Formula; Space group; Case; measured; Theory; Remark; Formation enthalpy [eV atom⁻¹]
Nb1 O8 Ta1 Y2; #1; -; -; MACE-MPA-0 (machine-learned potential); -; -3.26
Ga1 P1; -; -; formation enthalpy -24.4 kcal/mol (sphalerite, 298 K, dissociation pressure); DFT-PBEsol; -; -0.38
LiSbO3; R-3; -; -; vdW-DF-cx; -; -1.66
AuCu3-type LuGa₃; -; -; formation enthalpy -209 kJ/mol, or -0.541 eV/atom (high-temperature direct synthesis calorimetry); DFT-PBE; -; -0.49
scheelite-type PbWO₄; #88; -; formation enthalpy -1121 kJ/mol (298 K); DFT-PBE; -; -1.98
As1 Ge2 Sb1 Te5; #156; -; -; DFT-r2SCAN; doubtful: it includes the strain energy of another functional's geometry; -0.03
Ti2SnSiO8; I-4m2; -; -; DFT-PBE; -; -2.34
N2 Sc1 Y1; #156; -; -; r2SCAN+rVV10; doubtful: it includes the strain energy of another functional's geometry; -2.13
1T-HfS₂; #164; 2D sheet, 1 layer; -; r2SCAN+D3(BJ); -; -1.82
Hf2TiNiSi4; Pm; -; -; DFT (LDA); doubtful: it includes the strain energy of another functional's geometry; -0.60
Al1 Ga2 Sb3; #44; -; -; TPSS; doubtful: it includes the strain energy of another functional's geometry; -0.13
Al2 Cl3 F3; #69; -; -; DFT-r2SCAN; -; -2.60
As2 Cl2 Lu1 V1; #6; -; -; PET-OMat-S (machine-learned potential); doubtful: it includes the strain energy of another functional's geometry; -0.92
bronze-phase TiO₂; -; -; TiO2 (rutile, P42/mnm): formation enthalpy -944.6 kJ/mol (298 K); DFT (LDA); doubtful: it includes the strain energy of another functional's geometry; -3.37
CuNi3I8; C2/m; -; -; DFT (LDA); doubtful: it includes the strain energy of another functional's geometry; -0.42
Cd2Zn3S3Te2; R3m; -; -; PET-OMat-S (machine-learned potential); -; -0.54